Computed values

r²SCAN+U run on Mg1 Mn2 O4 in Pbcm, No. 57 finished: average volume per atom = 9.8 Å3/atom; vs experiment: Mg1 Mn2 O4 (I41/amd): volume 10.88 Å³/atom (diffraction)
DFT-r2SCAN run on Ca1 Cu2 La1 O4 in I4/mmm, No. 139 finished: width of the transparency window above the lowest plasmon = 0.32 eV, bandwidth of hyperbolic dispersion = 1.16 eV, CIELAB chroma = 14, CIE 1976 lightness (L*) = 44, red–green coordinate a* = -13, b* component in CIE L*a*b* color space = -3
Meep, on r²SCAN+U with the gap of HSE06 run on Au2 Cu1 O4 in I41/a, No. 88 finished: extinction ratio of the wire grid at 193 nm = 27.7 dB, WGP transmittance at 193 nm = 28 %
r²SCAN+rVV10 run on Ca2SnGeTe4 in Cm finished: average volume per atom = 31.4 Å3/atom
DFT-r2SCAN run on Ba2 Nb1 O6 Zr1 in Fm-3m, No. 225 finished: average volume per atom = 14.3 Å3/atom
Meep, on PBEsol run on C1 Mo1 N2 Ta2 in P3m1, No. 156, gap: HSE06, wavelength: 365, period: 100, width: 30, height: 150 finished: extinction ratio of the wire grid at 365 nm = 57.8 dB, WGP transmittance at 365 nm = 58 %
DFT-PBEsol run on (11-22)-oriented As3 B1 Nb4 surface in P63/mmc, No. 194 finished: work function φ = 4.10 eV
DFT-r2SCAN run on ScZr4Os5 in R-3m, (10-17) surface finished: surface energy σ = 2.82 J m⁻²
r²SCAN+rVV10 run on Ag2 Ge1 Te4 Zn1 in I-42m, No. 121 finished: density ρ = 5.97 g/cm^3, ΔE vs. competing phases = 30 meV/atom, E_coh = 2.91 eV/atom
DFT-r2SCAN run on Al1 Ca1 Cu2 in R-3m, No. 166 finished: density ρ = 4.76 g/cm^3, ΔE vs. competing phases = 38 meV/atom, E_coh = 3.61 eV/atom, electronic DOS g(E_F) = 0.49 per eV per atom
DFT-HSE06 run on TlTaS3 in Pnma finished: computed direct band gap = 0.94 eV; vs experiment: optical gap 0.78 eV (at an unstated temperature)
r²SCAN+rVV10 run on Cd3 Li2 Te4 in P-43m, No. 215 finished: low-frequency dielectric constant = 9.6